DFT results

At the r²SCAN level, rhombohedral Zn6HgSe3Te4 (R3m) (on the lattice of Cd6HgSe3Te4) shows a mean distance to the nearest neighbour of 2.713 Å and a mean distance from the Zn site to its 4 nearest neighbours of 2.748 Å.
When unstrained SrFeO3 (cubic perovskite, Pm-3m) is measured, the highest zone-centre phonon is 559 cm⁻¹ (300 K, far-infrared ellipsometry). According to HSE06, cubic SrFeO3 (-3% biaxial strain in the (110) plane) (remark: without LO-TO splitting) has a top optical phonon of 618 cm-1.
According to SCAN, orthorhombic WZrTi2N4 (Pmm2) (remark: doubtful: it includes the strain energy of another functional's geometry) has an energy of formation of -1.41 eV/atom.
According to r²SCAN, trigonal GeSiC (P3m1) (-1% uniaxial strain along [0001]) has a mean transverse strain of 0.306 %.
At the PBEsol level, Ca4AsSbO (I4mm) shows a bulk modulus of 54 GPa.
At the LDA level, trigonal Rh3P3ICl5 (P31m) (remark: doubtful) shows a static permittivity of 11.7.
According to rSCAN, Ga2Al2N3As (Cm) (remark: doubtful: it includes the strain energy of another functional's geometry) has an energy of formation of -0.65 eV/atom.
At the PBEsol level, orthorhombic KBa2BiO5 (Immm) (remark: without LO-TO splitting) shows a top optical phonon of 545 cm-1.